* D022 VPt3 [I4/mmm]: r2SCAN maximum on-site magnetic moment 1.37 μB, magnetisation μ_0M 0.00 T, magnitude of the spin polarisation of the Fermi-level density of states 0.00 %, ferromagnetic stabilization energy relative to the lowest competing magnetic order -21 meV per magnetic atom; vs experimental value: saturation moment per atom 0.025 μB (4.2 K, high-field magnetization to 150 kOe); VPt3 (phase not stated): ordered moment 1 μB (for V, 1.7 K, atomically ordered)
* LiCu2PS4 [#31]: r2SCAN crystal density 3.40 g/cm^3, signed distance to the hull of all other phases (positive above) -7 meV/atom, atomisation energy per atom 3.69 eV/atom
* Hf4N3 [#12]: r2SCAN volume 13 Å³ per atom
* MnP-type RhSb: r2SCAN E_f -0.5 eV/atom
* BiS2 [#12]: QSGW with the vertex E_g (QSGW with vertex corrections) 1.76 eV, minimum vertical gap E_g,dir at the vertex-corrected QSGW level 1.99 eV; vs experimental value: optical gap 1.1 eV (at an unstated temperature, by UV-Vis-NIR spectroscopy)
* CaYRh2 [#123]: r2SCAN+rVV10 shear modulus 38 GPa, E-modulus 101 GPa
* Ti2CdC MAX phase: r2SCAN equilibrium crystal shape (ECS) elongation 1, flatness of the Wulff polyhedron 1.08, relative area of the most exposed facet family in the Wulff construction 29.1 %, average surface energy of the equilibrium crystal shape 1.84 J m-2, 5 nm particle formation energy -0.406 eV/atom, equilibrium crystal shape (ECS) sphericity Ψ 0.93
* VO [#59], (121) surface plane: r2SCAN specific surface energy 1.9 J m-2